Computed values

With GAM, we obtain for Ti$_3$W$_3$Al$_2$C$_4$ (P3m1) a density of states within about 0.4 eV of the Fermi level of 0.376 states/eV per atom.
Calculations on Sc$_2$InN$_3$ (Immm) (+3% [100] uniaxial strain) with PET-OMAD-S (machine-learned potential) yield a volume of 12 Å³/atom.
With PET-OMat-S (machine-learned potential), we obtain for cotunnite HfO2 (Pnma) (-3% uniaxial strain along [010], other dimensions held) an energy relative to the unstrained cell of 9.741 meV/atom and a uniaxial stress, positive in tension of -11.02 GPa.
With LDA, we obtain for RuPdP (F$\bar{4}$3m) a density of states within about 0.2 eV of the Fermi level of 0.378 states/eV per atom, a mean Fermi velocity of 7.434 10⁵ m/s, a shear modulus (Hill average) of 96.64 GPa, a Young's modulus (Hill average) of 256.8 GPa, an elastic constant C11 of 480.7 GPa and an elastic constant C12 of 134.5 GPa.
With LDA, we obtain for Hf$_3$CN (R3m) a density of states within about 0.2 eV of the Fermi level of 0.631 states/eV per atom.
With r2SCAN, we obtain for Ba$_2$PbS$_3$ (P$\bar{3}$m1) a theoretical smallest direct gap of 2.416 eV.
Calculations on PdPt$_3$S$_4$ (Fmmm) with r2SCAN yield a density of 9.091 g/cm³, a mean distance to the nearest neighbour of 2.322 Å, a lattice constant a of 6.990 Å, a lattice constant b of 6.991 Å, a lattice constant c of 12.26 Å and a mean distance from Pt to its 4 nearest neighbours of 2.321 Å.
Calculations on Cd$_4$SnS$_5$ (I4/mmm) (at the lattice parameters of Pb$_4$SnS$_5$) with HSEsol yield a theoretical band gap of 0.0 eV.
With HSE06+D3(BJ), we obtain for InSe (C2/m) a volume of 28 Å³/atom.
With MS2, we obtain for Cs$_2$CaO$_2$ (P$\bar{3}$m1) a theoretical smallest direct gap of 1.722 eV.
With PBEsol, we obtain for HgZn3S2Se2 (Cmm2) an energy of formation of -0.6 eV/atom.
Calculations on SnGeSi$_4$ (I$\bar{4}$m2) (-2.25% equibiaxial strain in (001), other strain components zero) with PBEsol (remark: doubtful: the gap is so narrow that the bands may be crossed or inverted) yield a theoretical band gap of 0.1 eV.
Calculations on wurtzite BeS with r2SCAN yield a lowest optical phonon at the zone centre (negative if imaginary) of 165.8 cm⁻¹.
With SCAN, we obtain for YCuZnAl2 (I4mm) (remark: doubtful: it includes the strain energy of another functional's geometry) an energy of formation of -0.5 eV/atom.
With LAK, we obtain for YSF (P$\bar{6}$m2) a volume of 17 Å³/atom. When YSF (P63/mmc) is measured, the volume is 19.75 Å³/atom (diffraction).
With PBEsol, we obtain for VRu$_2$Si (P4/mmm) a density of states within about 0.2 eV of the Fermi level of 0.686 states/eV per atom, a mean Fermi velocity of 3.672 10⁵ m/s, a shear modulus (Hill average) of 131.2 GPa, a Young's modulus (Hill average) of 340.3 GPa, an elastic constant C11 of 452.5 GPa and an elastic constant C12 of 179.4 GPa.
With PBEsol, we obtain for K2NiF4-type Sr$_2$VO$_4$ (+1.6% equibiaxial strain in (100)) a lowest optical phonon at the zone centre (negative if imaginary) of 117.5 cm⁻¹.
Calculations on PtO$_2$ (P6$_3$mc) (-2% equibiaxial strain in (0001)) with B3LYP yield a theoretical smallest direct gap of 3.818 eV.
Calculations on SrCo$_2$P$_2$ (P3$_2$21) with PBE0-1/3 yield a theoretical band gap of 1.6 eV.
Calculations on C15 ZrCo2 (Fd-3m) (+1.6% uniaxial strain along [001]) with r2SCAN yield a resistivity times mean free path, ρλ (along c) of 8.174 10⁻¹⁶ Ω m², an energy relative to the unstrained cell of 2.285 meV/atom and a uniaxial stress, positive in tension of 3.352 GPa.
With OFR2, we obtain for PbO$_2$ (Pnma) a density of states within about 0.4 eV of the Fermi level of 0.584 states/eV per atom.
With HSE06, we obtain for MgSnN$_2$ (I4$_1$/amd) a theoretical band gap of 2.9 eV. When MgSnN2 (alloy, Fm-3m) is measured, the band gap is 2.3 eV.
Calculations on Ag2HfP2 (P-3m1) with LDA yield a density of states within about 0.2 eV of the Fermi level of 0.118 states/eV per atom, a shear modulus (Hill average) of 54.08 GPa, a Young's modulus (Hill average) of 142.5 GPa, an elastic constant C11 of 203.5 GPa, an elastic constant C12 of 101.7 GPa and an elastic constant C13 of 100.9 GPa.
Calculations on Mg$_2$CdHgTe$_4$ (P3m1) (+2% equibiaxial strain in (0001)) with HSE06 yield a lowest optical phonon at the zone centre (negative if imaginary) of 23.62 cm⁻¹.
With r2SCAN, we obtain for Zr$_2$TaNb$_5$O$_{12}$ (P1) a static permittivity of 14.
Calculations on W$_4$Nb$_7$Mo (I4/mmm) (at the lattice parameters of Ta$_4$Nb$_7$Mo) with BEEF-vdW yield a density of states within about 0.4 eV of the Fermi level of 0.948 states/eV per atom.
With LDA, we obtain for Ba$_4$ZnO$_5$ (I4) a mean electron mass of 0.38 m_e.
With PET-OMat-S (machine-learned potential), we obtain for CoPt3 (I4/mmm) (remark: without LO-TO splitting) a top optical phonon of 186 cm-1.
Calculations on chalcopyrite ZnSiSb$_2$ with LDA yield a volume of 26 Å³/atom.
With PBEsol, we obtain for SrMg$_4$SO$_4$ (C2/m) (remark: doubtful: the cell and its end members may not have kept one structure) an energy of mixing from SrMg4S5 and SrMg4O5 in the C2/m structure of 91.19 meV/atom.
With HSE06, we obtain for Ca2AuCuP2 (P-6m2) (-0.5% biaxial strain in the (10-10) plane) (remark: without LO-TO splitting) a top optical phonon of 292 cm-1.
Calculations on Cs2POF5 (I4mm) with PBEsol (remark: doubtful: two programs disagree under PBEsol) yield an energy of formation of -2.7 eV/atom.